Simulation summary

compound; symmetry; system; method; remark; result; observed
orthorhombic SnPdAg₂; Pmmn; -; PBEsol; -; volume 17.2 Å³ per atom; -
KBi2; Fd-3m; +1.2% biaxial strain in the (001) plane; revPBE; doubtful; density of states within about 0.2 eV of the Fermi level 0.611 states/eV per atom; -
wurtzite cadmium selenide; P6₃mc; -1.6% biaxial strain in the (11-20) plane; PBEsol; -; "energy relative to the unstrained cell 3.272 meV/atom; mean in-plane stress, positive in tension -1.033 GPa"; -
trigonal Mg₃S₂Te; P3m1; -; r2SCAN; -; volume 26.0 Å³ per atom; -
monoclinic ordered Ge₀.₅Si₂.₅N₄; Pm; -; PBE; -; formation energy -0.87 eV per atom; -
rhombohedral ordered In₀.₄Ga₀.₆P; R3m; -; GFN1-xTB (tight binding); -; bulk modulus 71 GPa; -
γ-germanium nitride; -; -; PBE; -; "shear modulus (Hill average) 157.7 GPa; Young's modulus (Hill average) 379.3 GPa; elastic constant C11 347.0 GPa; elastic constant C12 145.1 GPa; elastic constant C44 212.7 GPa"; shear modulus 188 GPa (laser ultrasonics)
monoclinic CoCr₃Zn₂O₈; C2/m; -; r2SCAN; -; calculated gap between filled and empty bands at the mesh's k-points, which can be wider than the band gap (0 if under 0.1 eV) 1.38 eV; -